When monoclinic Mg2CdZnSe2S2 (Cm, monoclinic) is calculated with vdW-DF-C09, the average volume per atom is 24.4 Å3/atom.
When Rb2ThAu2Te4 (C2/m) is calculated with DFT-PBEsol (remark: doubtful), the one-third of the trace of the high-frequency dielectric tensor is 8.204 and the orientationally averaged refractive index in the long-wavelength limit is 2.864.
When LaPbSbO6 (P312) (+2% biaxial strain in the (11-20) plane, other dimensions held) is calculated with SCAN, the E_strain is 9.366 meV atom⁻¹ and the mean biaxial stress (tension positive) is 5.155 GPa.
We ran DFT (r2SCAN) on shirokshinite (KNaMg2Si4O10F2) (under uniaxial strain of -4.5% in the [100] direction) (remark: without LO-TO splitting) and found that its highest optical phonon frequency at Γ is 1158 cm⁻¹.
We ran GW (G0W0 from r²SCAN) on triclinic BaAg2GeSSe3 (P1, triclinic) (under uniaxial strain of -2% in the [100] direction) and found that its calculated smallest direct gap is 1.574 eV.
We ran DFT (r2SCAN) on orthorhombic GaAl4PAs4 (Imm2, orthorhombic) (under 1.5 GPa pressure) and found that its calculated band-gap energy is 1.78 eV.
We ran rVV10 on triclinic GaCl2I (P-1, triclinic) (under 1 GPa pressure) (remark: without LO-TO splitting) and found that its highest optical phonon frequency at Γ is 388 cm⁻¹.
When monoclinic InAlCl6 (C2, monoclinic) ((001) in-plane biaxial strain of +1%) is calculated with HSE06+D3, the calculated smallest direct gap is 5.332 eV, the E_strain is 0.975 meV atom⁻¹ and the mean biaxial stress (tension positive) is 0.742 GPa.
When Ta3Ni (Pm-3n) is calculated with hybrid DFT (HSE06), the mean density of states in a window of roughly ±0.2 eV centred on E_F is 0.677 states/eV per atom, the modulus of rigidity (Hill average) is 102.6 GPa, the VRH-averaged elastic modulus E is 265.6 GPa, the C11 is 432.3 GPa, the C12 is 106.8 GPa and the C44 is 74.68 GPa.
When monoclinic BaPbSe3 (C2/m, monoclinic) is calculated with hybrid DFT (HSE06), the density is 5.491 g cm⁻³, the average distance from each atom to its closest neighbor is 2.678 Å, the unit-cell edge length a is 14.01 Å, the unit-cell parameter b is 10.83 Å, the unit-cell edge length c is 4.637 Å and the conventional unit cell angle β is 91.16 °.
When tetragonal Rb2VF4 (I4/mmm, tetragonal) ((001) in-plane biaxial strain of +0.5%) is calculated with DFT (r2SCAN), the net magnetic moment μ is 0.00 μ_B/atom.
We ran DFT-PBEsol on orthorhombic NbCrMo (Imma, orthorhombic) and found that its ΔH_f is 0.06 eV atom⁻¹.
When rhombohedral Ga4AlP3Sb2 (R3m, rhombohedral) (keeping the Ga4AlAs3Sb2 lattice) is calculated with DFT-PBEsol, the lowest zone-center optical phonon frequency (negative if imaginary) is 39.69 cm⁻¹.
When tetragonal SrFe2PAs (I4mm, tetragonal) is calculated with DFT (r2SCAN), the mean density of states in a window of roughly ±0.4 eV centred on E_F is 0.622 states/eV per atom.
When tetragonal CaPtCuSi2 (I-4m2, tetragonal) is calculated with DFT (LDA), the mean density of states in a window of roughly ±0.2 eV centred on E_F is 0.446 states/eV per atom.
We ran DFT-PBEsol on tetragonal InGaSbP (P4/nmm, tetragonal) and found that its lowest zone-center optical phonon frequency (negative if imaginary) is 30.17 cm⁻¹.
We ran DFT (LDA) on trigonal CsRbTeF6 (P3, trigonal) ((0001) in-plane biaxial strain of +1%) and found that its calculated smallest direct gap is 4.220 eV.
We ran vdW-DF-cx on 2H-WTe2 (under uniaxial strain of +1.6% in the [0001] direction, other dimensions fixed) (remark: without LO-TO splitting) and found that its highest optical phonon frequency at Γ is 246 cm⁻¹.
We ran DFT-PBEsol on BaRu2C2 (I4/mmm) (on the lattice of BaFe2C2) (remark: without LO-TO splitting) and found that its highest optical phonon frequency at Γ is 570 cm⁻¹.
When tetragonal Fe5Al4Si (P4/mmm, tetragonal) ((110) in-plane biaxial strain of +1.5%) is calculated with DFT-PBEsol, the unit-cell edge length a is 2.822 Å, the unit-cell edge length c is 14.38 Å, the density is 6.020 g cm⁻³, the average distance from each atom to its closest neighbor is 2.426 Å, the d_min(Fe–first shell) is 2.363 Å and the maximum first-shell Fe–neighbour separation r_max is 2.960 Å.
We ran PET-OMAD-S (machine-learned potential) on Si (C2/m) (+1.5% biaxial strain in the (001) plane) and found that its E_strain is 4.156 meV atom⁻¹ and its mean biaxial stress (tension positive) is 2.094 GPa.
We ran DD-r²SCANH on MgZnSi2Sb3P (P1) (-0.8% uniaxial strain along [001]) and found that its calculated band-gap energy is 1.24 eV.
We ran PET-MAD-S 1.6 (machine-learned potential) on monoclinic YNbSe4 (C2/c, monoclinic) ((010) in-plane biaxial strain of -2%) and found that its E_strain is 8.221 meV atom⁻¹ and its mean biaxial stress (tension positive) is -2.661 GPa.
We ran HISS on BaAgBiSeS2 (Pm) and found that its mixing enthalpy with respect to P21/m BaAgBiSe3 and P21/m BaAgBiS3 is 12.28 meV atom⁻¹.
We ran DFT (LDA) on tetragonal Ru4PdSi5 (P4/mmm, tetragonal) and found that its mean density of states in a window of roughly ±0.2 eV centred on E_F is 0.214 states/eV per atom.
When tetragonal CaTiIr2Ge (I-4m2, tetragonal) is calculated with DFT (r2SCAN), the average volume per atom is 18.5 Å3/atom.
We ran DFT (LDA) on tetragonal Ga2At3 (I41/amd, tetragonal) ((110) in-plane biaxial strain of -0.75%) and found that its E_strain is 0.421 meV atom⁻¹ and its mean biaxial stress (tension positive) is -0.265 GPa.
When Ga2SeI4 (I4/mmm) is calculated with optB88-vdW (remark: without LO-TO splitting), the highest optical phonon frequency at Γ is 142 cm⁻¹.
When tetragonal Mg4PdAg (P4/mmm, tetragonal) is calculated with DFT (LDA), the mean density of states in a window of roughly ±0.2 eV centred on E_F is 0.340 states/eV per atom.
When cubic BaPt4Cd (F-43m, cubic) (keeping the BaPt4In lattice) is calculated with SCAN+rVV10, the mean density of states in a window of roughly ±0.2 eV centred on E_F is 0.708 states/eV per atom.
We ran DFT-PBEsol on TiPdGe (P-62m) and found that its average volume per atom is 15.2 Å3/atom. Experimentally, it has a volume of 15.52 Å³/atom (293 K, diffraction).
When monoclinic ScGaN2 (P2/m, monoclinic) ((100) in-plane biaxial strain of +2.4%) is calculated with PET-OMAD-S (machine-learned potential), the lowest zone-center optical phonon frequency (negative if imaginary) is -34.75 cm⁻¹.